* ordered In0.125Ga0.625Al0.25N (space group #111): HSE06 calculated widest gap near the Fermi level 3.089 eV, calculated gap between filled and empty levels 3.089 eV
* Al2SnWO8 (space group #8), neutral Al self-interstitial (Al_i), supercell size: 36 atoms: r2SCAN0 (remark: doubtful) calculated widest gap near the Fermi level 2.067 eV
* Cs2Li3GaO4 (space group #72): HSE06 calculated widest gap near the Fermi level 5.519 eV, calculated gap between filled and empty levels 5.519 eV
* CaO (space group #194): r2SCAN50 calculated widest gap near the Fermi level 7.545 eV, calculated gap between filled and empty levels 7.545 eV [observed: CaO (NaCl type, Fm-3m): band gap 7.0 eV (approximate value)]
* Ba2LaRuO6 (space group #2), Br substitutional on Ru (Br_Ru), 1 out of 4: r2SCAN (remark: not the ground state) calculated widest gap near the Fermi level 0.809 eV, calculated gap between filled and empty levels 0.809 eV
* trirutile Ta2VO6: r2SCAN+D3(BJ) (remark: not the ground state) calculated widest gap near the Fermi level 0.309 eV, calculated gap between filled and empty levels 0.309 eV
* Mg2SiO4 (space group #227): evGW0@r2SCAN calculated widest gap near the Fermi level 8.399 eV, calculated gap between filled and empty levels 8.399 eV [observed: Mg2SiO4 (forsterite, Pnma): band gap 8.8 eV]
* ZrNb3O6 (space group #148): DD-r2SCANH calculated widest gap near the Fermi level 2.279 eV, calculated gap between filled and empty levels 2.279 eV
* ZrSnPt2S8 (space group #156), neutral Li in an interstitial position (Li_i), supercell size: 36 atoms: r2SCAN0 calculated widest gap near the Fermi level 0.678 eV, calculated gap between filled and empty levels 0.000 eV
* BaFeS2O8 (space group #147), neutral vacant O site (Va_O) (3-fold site), supercell size: 36 atoms: revPBE0 (remark: doubtful) calculated widest gap near the Fermi level 4.698 eV
* 1T-HfS2 (space group P-3m1): vdW-DF2 calculated widest gap near the Fermi level 1.300 eV, calculated gap between filled and empty levels 1.300 eV [observed: band gap 1.9 eV]
* K6Fe2O5 (space group #8), S substitutional on O (S_O) (site 2 of 3), 1 out of 10: HSE06 calculated widest gap near the Fermi level 2.547 eV, calculated gap between filled and empty levels 2.547 eV, net spin moment of the cell 0.000 μB, largest spin moment on one atom 3.427 μB
* nordenskiöldine (CaB2SnO6): GW (G0W0@r2SCAN) calculated widest gap near the Fermi level 6.748 eV, calculated gap between filled and empty levels 6.748 eV
* WSSe (space group #51), neutral vacant Se site (Va_Se), supercell size: 24 atoms: rVV10 calculated widest gap near the Fermi level 0.416 eV, calculated gap between filled and empty levels 0.416 eV [observed: WSSe (P3m1): optical gap 1.9 eV (film, 1 layer, 0 K, photoluminescence)]
* ZnO: EV93 calculated widest gap near the Fermi level 1.206 eV, calculated gap between filled and empty levels 1.206 eV [observed: band gap 3.3 eV (hexagonal)]
* Ge2ZrF8 (space group #12): rVV10 calculated widest gap near the Fermi level 4.233 eV, calculated gap between filled and empty levels 4.233 eV
* Ga4N3P (space group #121), C substitutional on N (C_N) (site 2 of 2), doped with 8.33% carbon: HSE06 (remark: doubtful: the cells may be in different spin or electronic states, so their differences needn't come from the stated change) calculated widest gap near the Fermi level 0.284 eV
* MgSc2SnO6 (space group #146), Cu substitutional on Mg (Cu_Mg), 1 out of 4: PBEsol calculated widest gap near the Fermi level 2.085 eV, calculated gap between filled and empty levels 0.000 eV
* Li2CdGeO4 (space group Pmn21), Ga substituting for Ge, 1 in 4: revPBE0 calculated widest gap near the Fermi level 2.546 eV, calculated gap between filled and empty levels 2.078 eV, net spin moment of the cell 1 μB, largest spin moment on one atom 0.537 μB
* hexagonal CsAlF4 (space group P-62m), Sn substituting for Al, 1 in 6: HSE06 calculated widest gap near the Fermi level 4.367 eV, calculated gap between filled and empty levels 1.823 eV, net spin moment of the cell 1 μB, largest spin moment on one atom 0.239 μB
* AgHg2BSe4 (space group I-4): HSE06 calculated widest gap near the Fermi level 0.633 eV, calculated gap between filled and empty levels 0.633 eV
* PbCd3SeTe3 (space group #25), neutral vacant Pb site (Va_Pb), supercell size: 32 atoms: HSE06 (remark: doubtful) calculated widest gap near the Fermi level 1.413 eV, calculated gap between filled and empty levels 1.413 eV
* K3PdH5 (space group #127), neutral vacant H site (Va_H) (1-fold site), supercell size: 36 atoms: r2SCAN0 calculated widest gap near the Fermi level 2.635 eV, calculated gap between filled and empty levels 2.635 eV, net spin moment of the cell 1 μB, largest spin moment on one atom 0.219 μB
* Sn3S4Se2 (space group P3m1), Sb substituting for Se (site 1 of 2), 1 in 14: SCAN0 (remark: doubtful) calculated widest gap near the Fermi level 1.305 eV, calculated gap between filled and empty levels 1.305 eV
* ordered Cd0.4Zn0.6S (space group #8): PBEsol calculated widest gap near the Fermi level 1.451 eV, calculated gap between filled and empty levels 1.451 eV
* Ga5AlN5P (space group Cm): GW (G0W0@r2SCAN) calculated widest gap near the Fermi level 1.303 eV, calculated gap between filled and empty levels 1.303 eV
* Al6As5Sb (space group #146): HSE12s calculated widest gap near the Fermi level 2.131 eV, calculated gap between filled and empty levels 2.131 eV
* CaFeSbO5 (space group #15): r2SCAN+rVV10 calculated widest gap near the Fermi level 2.186 eV, calculated gap between filled and empty levels 2.186 eV
* CsLi2H3O3 (space group P21/m): HSE06 calculated widest gap near the Fermi level 5.923 eV, calculated gap between filled and empty levels 5.923 eV
* Zr6O11 (space group #25), Nb substitutional on Zr (Nb_Zr) (site 3 of 6), doped with 16.7% niobium: CAM-B3LYP (remark: doubtful) calculated widest gap near the Fermi level 3.159 eV
* Ba2GaAsO (space group #2), neutral vacant Ga site (Va_Ga), supercell size: 30 atoms: vdW-DF2 calculated widest gap near the Fermi level 0.293 eV, calculated gap between filled and empty levels 0.000 eV
* Ge7SSe2Te4 (space group #8), Bi substitutional on Te (Bi_Te) (site 2 of 4), 1 out of 12: LDA calculated widest gap near the Fermi level 0.231 eV, calculated gap between filled and empty levels 0.000 eV